orthorhombic Si4 Ta1 Ti2 Zr1 (space group Pmmm), (100) in-plane biaxial strain of -3.6%, no out-of-plane cell relaxation by PBEsol → computed band gap 0.00 eV
rhombohedral sodium bismuthate(V) (NaBiO3) (space group R3c) by PBE → computed band gap 0.45 eV [observed: NaBiO3 (R-3): band gap = 2.53 eV]
2H-silicon carbide (space group P63mc), biaxially strained by +2% in the (0001) plane by PBE+D3(BJ) → computed band gap 2.44 eV [observed: unstrained SiC (2H, P63mc): band gap = 3.2 eV]
monoclinic tungsten diphosphide, uniaxial [010] strain of -1.6% by PBEsol → computed band gap 0.00 eV [observed: unstrained WP2 (Cmc21): band gap = 0 eV (a metal, no gap)]
monoclinic Ge3 Si7 (space group Cm), biaxially strained by +2% in the (100) plane by PBE → computed band gap 0.38 eV [observed: Si0.70Ge0.30 (alloy, amorphous): optical gap = 1.5 eV (film, hydrogenated amorphous alloy)]
rhombohedral B1 Be2 F2 O3 Rb1 (space group R32), P = 5 GPa by HSE06@PBE → computed band gap 8.86 eV [observed: B1 Be2 F2 O3 Rb1 (R32) at ambient pressure: optical gap = 7.75 eV (UV absorption edge)]
rhombohedral Co1 Cu2 Ni2 (space group R-3m) by r²SCAN → computed band gap 0.00 eV
cubic hafnium orthosilicate (HfSiO4) (space group F-43m) by HSE06 → computed band gap 6.36 eV [observed: HfSiO4 (amorphous): band gap = 6.0 eV]
rutile stannic oxide (space group P42/mnm) by GW (G₀W₀@LDA) → computed band gap 2.73 eV [observed: band gap = 3.6 eV (300 K, optical)]
trigonal Al2 C4 Mo3 Ti3 (space group P-3m1), P = 4 GPa by PBE → computed band gap 0.00 eV
orthorhombic C1 Cu3 Te1 (space group Pmmm), lattice fixed to that of Cu3CSe by PBE → computed band gap 0.00 eV
rhombohedral F6 Pt1 Zn1 (space group R-3) by WC → computed band gap 2.16 eV
cubic BaZrO3 (space group Pm-3m), -0.75% biaxial strain in the (001) plane by GW (G₀W₀@PBEsol) → computed band gap 4.68 eV [observed: unstrained BaZrO3 (Pm-3m): band gap = 4.93 eV (powder, diffuse reflectance)]
8H-ZnS (space group P63mc), +4.5% uniaxial strain along [0001], other dimensions held by PBE+D3(BJ) → computed band gap 1.73 eV [observed: unstrained ZnS (8H, P63mc): band gap = 3.83 eV]
BaLi2Se2 (space group I4/mmm) by GW (G₀W₀@PBE) → computed band gap 2.87 eV
monoclinic Ni3 Sb2 Sn2 (space group C2/m), biaxially strained by +1% in the (001) plane by PBEsol → computed band gap 0.00 eV
monoclinic Hf1 N8 Zr7 (space group C2/m), biaxially strained by -0.75% in the (001) plane by PBE → computed band gap 0.00 eV
rhombohedral LAO (space group R-3c), biaxially strained by +3% in the (0001) plane by r²SCAN → computed band gap 4.42 eV [observed: unstrained LaAlO3 (R-3c): band gap = 5.6 eV (single crystal, optical measurement)]
hexagonal Cu2 La1 (space group P6/mmm), P = 6 GPa by PBEsol → computed band gap 0.00 eV
hexagonal Mo1 S2 Te2 W1 (space group P-6m2), biaxially strained by +1.5% in the (0001) plane by PBE → computed band gap 0.00 eV
monoclinic Hf1 O8 Ti3 (space group Cm), +6.75% [100]/[010] shear strain by PBE → computed band gap 2.93 eV
monoclinic N8 Pb1 Si5 (space group Pm) by GFN1-xTB (tight binding) → computed band gap 2.10 eV
InGa2As2Sb (space group Imm2), -1% biaxial strain in the (001) plane by LDA → computed band gap 0.00 eV
cubic Hf2 N4 Si1 (space group Fd-3m), lattice fixed to that of Ge2SiN4 by PBEsol → computed band gap 0.00 eV